Simulation summary

| formula | symmetry | case | experimental value | functional | remark | result |
|---|---|---|---|---|---|---|
| Rh2Mg5Ca4O4 | I4/mmm, tetragonal | - | - | r2SCAN+rVV10 | - | formation enthalpy -1.8 eV/atom |
| strontium thiogallate (SrGa2S4) | Fddd, orthorhombic | (121)-oriented surface | - | r2SCAN+rVV10 | - | E_vac − E_VBM 5.7 eV |
| TcSn3La12O24 | R-3, rhombohedral | - | - | DFT (r2SCAN) | - | modulus of elasticity in shear 36 GPa; modulus of elasticity 99 GPa |
| Co24CsGe26 | C2, monoclinic | - | - | DFT (r2SCAN) | - | formation enthalpy 0.0 eV/atom |
| Ta2HfO7 | C2/c, monoclinic | - | - | DFT (r2SCAN) | - | modulus of elasticity in shear 81 GPa; modulus of elasticity 207 GPa |
| Ba4CsSi5 | Cmcm, orthorhombic | - | - | r2SCAN+rVV10 | - | formation enthalpy -0.4 eV/atom |
| Ba3BO3P | P6_3/mmc, hexagonal | (10-12)-oriented surface | - | DFT (r2SCAN) | may be polar | surface energy per unit area 0.9 J/m² |
| ZrCuKS3 | Cmcm, orthorhombic | - | band gap = 1.4 eV (powder, diffuse reflectance) | hybrid DFT (HSE06) | - | computed energy band gap 1.5 eV |